Computed values

## MgPbO2 (No. 99)
TPSS results
theoretical largest spacing between adjacent energy levels near the Fermi level: 1.742 eV
theoretical HOMO-LUMO gap: 1.742 eV

## ordered LiIn0.5Al0.5S2 (No. 82), In-site Ga (Ga_{In}), 1 in every 4 substituted
HSE06 results
theoretical largest spacing between adjacent energy levels near the Fermi level: 4.034 eV
theoretical HOMO-LUMO gap: 4.034 eV

## ordered In0.75Ga0.25N (No. 156), neutral N-site vacancy (V_{N}) (site 2 of 4), periodic cell with 32 atoms
PBEsol results
theoretical largest spacing between adjacent energy levels near the Fermi level: 0.683 eV
theoretical HOMO-LUMO gap: 0.000 eV

## CdZnSiO4 (No. 24)
HSE06 results
theoretical largest spacing between adjacent energy levels near the Fermi level: 3.938 eV
theoretical HOMO-LUMO gap: 3.938 eV

## ordered GeS1.5Se0.5, freestanding sheet
HSE06 results
theoretical largest spacing between adjacent energy levels near the Fermi level: 0.937 eV
theoretical HOMO-LUMO gap: 0.937 eV

## ordered LiIn0.5Al0.5Se2 (No. 82), Al-site Hg (Hg_{Al}), 1 in every 4 substituted
PBE+D3(BJ) results
theoretical largest spacing between adjacent energy levels near the Fermi level: 2.029 eV
theoretical HOMO-LUMO gap: 0.000 eV

## BaCaTi2O6 (Amm2), Pb substituting for Ba, 1 in 4
r²SCAN+rVV10 results
theoretical largest spacing between adjacent energy levels near the Fermi level: 2.551 eV
theoretical HOMO-LUMO gap: 2.551 eV

## KRbSn2O3 (No. 166), neutral O-site vacancy (V_{O}), periodic cell with 28 atoms
HSE06@PBE results
theoretical largest spacing between adjacent energy levels near the Fermi level: 1.046 eV
theoretical HOMO-LUMO gap: 1.046 eV

## bixbyite Sc2O3, neutral O-site vacancy (V_{O}), periodic cell with 40 atoms
PBEsol results
theoretical largest spacing between adjacent energy levels near the Fermi level: 2.962 eV
theoretical HOMO-LUMO gap: 0.783 eV
lab value: undoped Sc2O3 (Ia-3): band gap = 6.0 eV (approximate)

## ordered Mg0.5Zn0.5O (No. 156), neutral O-site vacancy (V_{O}) (next to 1 Mg and 3 Zn), periodic cell with 36 atoms
PBE results
theoretical largest spacing between adjacent energy levels near the Fermi level: 2.196 eV
theoretical HOMO-LUMO gap: 2.196 eV
lab value: Mg0.5Zn0.5O (alloy): band gap = 4.5 eV (film)

## GeSiN2O (P21), S substituting for N (next to 2 Ge and 1 Si), 8.33% S
PBEsol results
theoretical largest spacing between adjacent energy levels near the Fermi level: 1.887 eV
theoretical HOMO-LUMO gap: 0.410 eV

## ordered InGa0.5Al0.5S3 (No. 146), In-site Sn (Sn_{In}) (site 1 of 2), 1 in every 6 substituted
PBE0 results
theoretical largest spacing between adjacent energy levels near the Fermi level: 1.294 eV
theoretical HOMO-LUMO gap: 0.000 eV

## SrPbGeO4 (No. 19), O-site N (N_{O}) (site 1 of 4), 1 in every 16 substituted
HSE06 results
theoretical largest spacing between adjacent energy levels near the Fermi level: 1.744 eV
theoretical HOMO-LUMO gap: 1.661 eV
total magnetic moment per cell: 1 Bohr magnetons
largest single-site spin moment (m_max): 0.572 Bohr magnetons

## Bi3Sb3Se4Te5 (P1)
r²SCAN+D3(BJ) results
theoretical largest spacing between adjacent energy levels near the Fermi level: 0.222 eV
theoretical HOMO-LUMO gap: 0.222 eV

## ordered BiSbSe0.5S1.5Te, neutral S-site vacancy (V_{S}) (site 1 of 3) in a sheet, periodic cell with 20 atoms
HSE06@PBE results
theoretical largest spacing between adjacent energy levels near the Fermi level: 0.827 eV
theoretical HOMO-LUMO gap: 0.827 eV

## Se (No. 152), neutral O interstitial defect (O_{i}), periodic cell with 27 atoms
HSE06@PBE results
theoretical largest spacing between adjacent energy levels near the Fermi level: 0.823 eV
theoretical HOMO-LUMO gap: 0.823 eV
lab value: undoped Se (P3121): band gap = 1.8 eV (0 K)

## Cd6Se5Te (No. 1)
HSE06@PBE results
theoretical largest spacing between adjacent energy levels near the Fermi level: 1.081 eV
theoretical HOMO-LUMO gap: 1.081 eV

## rock-salt BaTe (Fm-3m), neutral Ba vacancy, 32-atom cell
HSE06 results
theoretical largest spacing between adjacent energy levels near the Fermi level: 2.154 eV
theoretical HOMO-LUMO gap: 0.000 eV
total magnetic moment per cell: 2 Bohr magnetons
largest single-site spin moment (m_max): 0.118 Bohr magnetons

## ordered Sn0.25Si0.75 (No. 164)
HSEsol results
theoretical largest spacing between adjacent energy levels near the Fermi level: 0.412 eV
theoretical HOMO-LUMO gap: 0.412 eV

## ordered Ga0.5Al1.5O3 (No. 146)
r²SCAN0 results
theoretical largest spacing between adjacent energy levels near the Fermi level: 7.641 eV
theoretical HOMO-LUMO gap: 7.641 eV
lab value: Ga0.5Al1.5O3 (alloy, R-3c): band gap = 7.88 eV (film, XPS energy-loss onset)

## anatase-type SnO2, O-site P (P_{O}), 1 in every 20 substituted
r²SCAN results
theoretical largest spacing between adjacent energy levels near the Fermi level: 1.246 eV
theoretical HOMO-LUMO gap: 1.246 eV
lab value: SnO2 (P42/mnm): band gap = 3.6 eV (n-type)

## ordered Sc2Se1.5Te1.5, freestanding sheet
PBE results
theoretical largest spacing between adjacent energy levels near the Fermi level: 0.710 eV
theoretical HOMO-LUMO gap: 0.710 eV

## Hf3Si3N8 (No. 146)
r²SCAN results
theoretical largest spacing between adjacent energy levels near the Fermi level: 3.251 eV
theoretical HOMO-LUMO gap: 3.251 eV

## ordered Ga0.6Al0.4Sb (No. 8), Ga-site Mg (Mg_{Ga}) (site 1 of 3), 16.7% Mg substitution
mBJ results
theoretical largest spacing between adjacent energy levels near the Fermi level: 1.130 eV
theoretical HOMO-LUMO gap: 0.000 eV
lab value: Ga0.6Al0.4Sb (alloy, F-43m): band gap = 1.16 eV (300 K, cast ingot, p-type 8.6e17 to 2.8e18 cm-3, optical)